First-principles data

crystal; space group; system; method; remark; result; measured
post-perovskite PtCaO3; -; temperature: 300; Boltzmann equation in r2SCAN; -; "average κL at 300 K (BTE, r2SCAN) 26.59 W/m-K; r2SCAN BTE phonon thermal conductivity κph in the direction of poorest heat conduction at 300 K 12.09 W/m-K; max-to-min anisotropy ratio of the phonon thermal conductivity at 300 K from r²SCAN BTE calculations 3.78; mean fractional phonon linewidth at T = 300 K from r²SCAN Boltzmann transport calculations 0.73 %; coherence fraction κC/(κP + κC) at 300 K from r2SCAN BTE calculations 0.76 %"; -
Al2SiO5; I41/amd; temperature: 300; Boltzmann equation in r2SCAN; -; "average κL at 300 K (BTE, r2SCAN) 18.84 W/m-K; minimum over directions of the r2SCAN lattice thermal conductivity (LTC) at 300 K 9.40 W/m-K; max-to-min anisotropy ratio of the phonon thermal conductivity at 300 K from r²SCAN BTE calculations 2.52; mean fractional phonon linewidth at T = 300 K from r²SCAN Boltzmann transport calculations 1.60 %; coherence fraction κC/(κP + κC) at 300 K from r2SCAN BTE calculations 5.49 %"; Al2SiO5 (Pnma): thermal conductivity = 10.8 W/(m K) (polycrystal, 97% dense, 308 K, steady-state)
Au2Zn2CuAgSi2Te8; P2; -; Boltzmann equation in r2SCAN; -; "average κL at 300 K (BTE, r2SCAN) 0.36 W/m-K; r2SCAN BTE phonon thermal conductivity κph in the direction of poorest heat conduction at 300 K 0.31 W/m-K; max-to-min anisotropy ratio of the phonon thermal conductivity at 300 K from r²SCAN BTE calculations 1.34; mean fractional phonon linewidth at T = 300 K from r²SCAN Boltzmann transport calculations 6.62 %; coherence fraction κC/(κP + κC) at 300 K from r2SCAN BTE calculations 36.98 %"; -
MgGeTeO6; P42nm; temperature: 300, grain: 20; Boltzmann equation in r2SCAN; -; "average κL at 300 K (BTE, r2SCAN) 23.53 W/m-K; r2SCAN BTE phonon thermal conductivity κph in the direction of poorest heat conduction at 300 K 22.21 W/m-K; max-to-min anisotropy ratio of the phonon thermal conductivity at 300 K from r²SCAN BTE calculations 1.18; mean fractional phonon linewidth at T = 300 K from r²SCAN Boltzmann transport calculations 0.81 %; coherence fraction κC/(κP + κC) at 300 K from r2SCAN BTE calculations 1.52 %; direction-averaged κL (r2SCAN, 300 K, 20 nm grains) 6.4 W/m-K"; -
VSbO3; R-3; temperature: 300; Boltzmann equation in r2SCAN+rVV10; without scattering by spins; average κL at 300 K (BTE, r2SCAN) 17.55 W/m-K; -
V3Cu7Li2Te12; Cmm2; temperature: 300; Boltzmann equation in r2SCAN+rVV10; -; "average κL at 300 K (BTE, r2SCAN) 1.03 W/m-K; r2SCAN BTE phonon thermal conductivity κph in the direction of poorest heat conduction at 300 K 0.66 W/m-K; max-to-min anisotropy ratio of the phonon thermal conductivity at 300 K from r²SCAN BTE calculations 2.10; mean fractional phonon linewidth at T = 300 K from r²SCAN Boltzmann transport calculations 3.26 %"; -
Sn4GaTlRb2; Cc; temperature: 300; Boltzmann equation in r2SCAN; -; "average κL at 300 K (BTE, r2SCAN) 0.54 W/m-K; r2SCAN BTE phonon thermal conductivity κph in the direction of poorest heat conduction at 300 K 0.51 W/m-K; max-to-min anisotropy ratio of the phonon thermal conductivity at 300 K from r²SCAN BTE calculations 1.13; mean fractional phonon linewidth at T = 300 K from r²SCAN Boltzmann transport calculations 3.50 %; coherence fraction κC/(κP + κC) at 300 K from r2SCAN BTE calculations 23.34 %"; -
MgAg2GeSe4; I-42m; temperature: 300; Boltzmann equation in r2SCAN; -; "average κL at 300 K (BTE, r2SCAN) 0.75 W/m-K; r2SCAN BTE phonon thermal conductivity κph in the direction of poorest heat conduction at 300 K 0.56 W/m-K; max-to-min anisotropy ratio of the phonon thermal conductivity at 300 K from r²SCAN BTE calculations 1.50; mean fractional phonon linewidth at T = 300 K from r²SCAN Boltzmann transport calculations 7.32 %; coherence fraction κC/(κP + κC) at 300 K from r2SCAN BTE calculations 21.02 %"; -